Formula; Symmetry; Case; Theory; Volume per atom [Å^3/atom]; lab value
Ti4Hf3N7; R-3m, rhombohedral; pressurized to 16 GPa; PBE; 10; -
Al2Nb3Hf3C4; P3m1, trigonal; -; PBE; 14; -
Ni2PtGeSi2; Pmm2, orthorhombic; -; PBEsol; 13; -
Os2P2NCl; Pc; -; SevenNet-l3i5 (machine-learned potential); 14; -
SnSeS; P1, triclinic; (001) in-plane biaxial strain of +1%; PET-OMat-S+D3(BJ) (machine-learned potential); 24; -
K2Li2AsBr; R3m; at 2 GPa; PET-OMAD-S+D3(BJ) (machine-learned potential); 27; -
Al10CuTa; R-3, rhombohedral; -; PBEsol; 16; -
Al3Ni5; Cmmm, orthorhombic; (001) in-plane biaxial strain of -1%; EAM (force field); 11; -
BP; P63/mmc; -; LDA; 15; BP (F-43m): volume = 11.68 Å³/atom (diffraction)
InGa3As3Bi; Amm2, orthorhombic; pressurized to 2 GPa; SevenNet-0 (machine-learned potential); 26; -
WSTe; R3m; at 4 GPa; LDA; 19; -
ordered Sc0.5Ga0.5N; Pna2_1, orthorhombic; -; PBEsol; 13; -
B2 CdAu; Pm-3m, cubic; (001) in-plane biaxial strain of +0.8%; PET-MAD-S 1.6 (machine-learned potential); 19; unstrained CdAu (Pm-3m): volume = 18.30 Å³/atom (diffraction)
YScGa2O6; P21/c; -1% biaxial strain in the (001) plane; SevenNet-0 (machine-learned potential); 12; -
Ni2PtCoSi4; P2_1/m, monoclinic; (001) in-plane biaxial strain of -1.6%; PBE; 13; -
ordered GaP0.5As0.5; P3m1, trigonal; -; LDA; 21; -